First-principles data

Within GGA-PBEsol, CdHfO3 (cadmium hafnium oxide) (R-3) ((10-10) plane strained biaxially by +1.6%) is found to have a volume per atom of 13.2 Å³ per atom.

ZrNbAs (zirconium niobium arsenide) (I4/mmm) was studied in optB88-vdW, where its volume per atom equals 18.7 Å³ per atom.

MgAcGeBr (R-3m) was studied in HSE06+D3(BJ), where its volume per atom equals 29.4 Å³ per atom.

intermetallic Mg2Sn3 (R-3m) was studied in HSE, where its volume per atom equals 24.6 Å³ per atom.

Within PET-MAD-S 1.6 (machine-learned potential), ordered Cd0.875Hg0.125Se (P3m1) is found to have a volume per atom of 29.0 Å³ per atom.

Sc2AlN3 (scandium aluminum nitride) (C2/m) was studied in PET-MAD-S 1.6 (machine-learned potential), where its volume per atom equals 10.3 Å³ per atom.

Within rev-vdW-DF2, 2H-MoTe2 (uniaxial strain ∥ [1-100]: +0.75%) is found to have a volume per atom of 25.7 Å³ per atom. As measured, unstrained MoTe2 (P63/mmc) has a volume of 24.96 Å³/atom (diffraction).

zinc blende CdS was studied in DFT-LDA, where its volume per atom equals 24.4 Å³ per atom. When it is measured, the volume is 24.81 Å³/atom (diffraction).

Within r2SCAN+SOC, FrKAg2Te2 (francium potassium silver telluride) (P-3m1) is found to have a volume per atom of 35.3 Å³ per atom.

YSH (P63/mmc) was studied in WC, where its volume per atom equals 14.7 Å³ per atom.

LaOsSi3 (lanthanum osmium silicide) (I4mm) ((001) plane strained biaxially by -1%) was studied in SCAN+rVV10, where its volume per atom equals 17.8 Å³ per atom.

SnPbGe2 (tin lead germanide) (P-4m2) was studied in PET-OMAD-S (machine-learned potential), where its volume per atom equals 30.1 Å³ per atom.

Within PET-OMat-S (machine-learned potential), In3Ga2AlSb6 (Pmm2) is found to have a volume per atom of 33.2 Å³ per atom.

BaInO3 (Pm-3m) was studied in MACE-MPA-0 (machine-learned potential), where its volume per atom equals 15.7 Å³ per atom.

B7P2Bi3Sb2 (R3m) (pressure: 2.5 GPa) was studied in HSE, where its volume per atom equals 16.6 Å³ per atom.

V2Co (Fmmm) was studied in PET-OMat-S (machine-learned potential) (remark: doubtful: it relaxed to a cell whose proportions differ from the given one's by over 8%), where its volume per atom equals 12.3 Å³ per atom.

CsMgI3 (cesium magnesium iodide) (P63/mmc) was studied in r²SCAN, where its volume per atom equals 42.0 Å³ per atom.

Within TM, Sr2Ir2AlSi (strontium iridium aluminum silicide) (P4mm) is found to have a volume per atom of 22.9 Å³ per atom.

Within r2SCAN+SOC, intermetallic SrIn2 (I41/amd) is found to have a volume per atom of 32.3 Å³ per atom.

La2AgCuSi2 (P-6m2) was studied in DFT-LDA, where its volume per atom equals 21.2 Å³ per atom.

Ti3As4 (titanium arsenide) (Pnma) was studied in r²SCAN, where its volume per atom equals 18.4 Å³ per atom.

CClF3 (Cmc21) (pressure: 8 GPa) was studied in rVV10, where its volume per atom equals 11.7 Å³ per atom.

Se4O9 (R-3) (-3% biaxial strain in the (0001) plane) was studied in optB88-vdW, where its volume per atom equals 12.1 Å³ per atom.

intermetallic TaVW2 (Imm2) was studied in MACE-MPA-0 (machine-learned potential), where its volume per atom equals 16.0 Å³ per atom.